Calculated properties

| formula | symmetry | system | experiment | method | V/N [Å3/atom] |
|---|---|---|---|---|---|
| trigonal TiSnS2Se2 | P3m1, trigonal | - | - | PET-OMat-S+D3(BJ) (machine-learned potential) | 22.0 |
| orthorhombic HFeSe2 | Pnnm, orthorhombic | +4.5% biaxial strain in the (100) plane | - | MACE-MPA-0 (machine-learned potential) | 15.3 |
| ZnSiN2 | P3m1 | at 3 GPa | - | MACE-MPA-0 (machine-learned potential) | 10.7 |
| hexagonal HfN | P63/mmc, hexagonal | - | HfN (Fm-3m): volume = 11.53 Å³/atom (diffraction) | DFT (LDA) | 11.6 |
| monoclinic KBi5V4O18 | Cm, monoclinic | - | - | PBE+U | 14.7 |
| rhombohedral LaFeO3 | R3m, rhombohedral | - | LaFeO3 (Pnma): volume = 12.14 Å³/atom (275 K, diffraction) | PET-OMat-S (machine-learned potential) | 12.6 |
| monoclinic Pd2Ni6GeSi7 | Pm, monoclinic | - | - | MACE-MPA-0 (machine-learned potential) | 13.0 |
| γ-Ni | - | - | volume = 10.94 Å³/atom (293 K, diffraction) | DFT (LDA) | 10.0 |
| trigonal InAlP2 | P3m1, trigonal | +1% biaxial strain in the (0001) plane | - | DFT-PBE | 23.9 |
| MgIn2O4 | I4/mmm | - | - | DFT-PBEsol | 11.5 |
| cubic GaSb3N4 | P-43m, cubic | - | - | AM05 | 16.4 |
| tetragonal Sr3HfZr2O9 | P4/mmm, tetragonal | - | - | DFT-PBE | 14.4 |
| BaCaFeH6 | F-43m | - | - | DFT-PBE | 11.8 |
| tetragonal K4CuFeF8 | P4/mmm, tetragonal | - | - | PBE+U | 16.4 |
| orthorhombic Ag3CuAl8 | C222, orthorhombic | +0.8% biaxial strain in the (001) plane | - | PET-OMAD-S (machine-learned potential) | 16.7 |
| hexagonal InBr3 | P63/m, hexagonal | - | InBr3 (C2/m): volume = 30.33 Å³/atom (diffraction) | DFT-r2SCAN | 36.0 |
| InGa2P3 | I-4m2 | - | - | GFN1-xTB (tight binding) | 23.4 |
| orthorhombic RhCoAs | Pnma, orthorhombic | +1.2% uniaxial strain along [010] | unstrained RhCoAs (Pnma): volume = 12.99 Å³/atom (diffraction) | MACE-MPA-0 (machine-learned potential) | 13.2 |
| monoclinic Ge8S3Se2Te3 | C2/m, monoclinic | at 3 GPa | - | SevenNet-l3i5 (machine-learned potential) | 22.1 |
| tetragonal Pb2ZrTiO6 | P4/mmm, tetragonal | - | - | DFT (LDA) | 12.9 |
| rock-salt GeS | Fm-3m | - | GeS (Pnma): volume = 20.48 Å³/atom (diffraction) | DFT-PBE | 20.0 |
| CuPt-ordered Ga2PAs | - | - | - | GFN1-xTB (tight binding) | 23.2 |
| tetragonal MnFe2Ni9 | P4/mmm, tetragonal | - | - | MEAM (force field) | 11.3 |
| Pb2SnSe3 | Pmmm | - | - | DFT-PBE | 26.7 |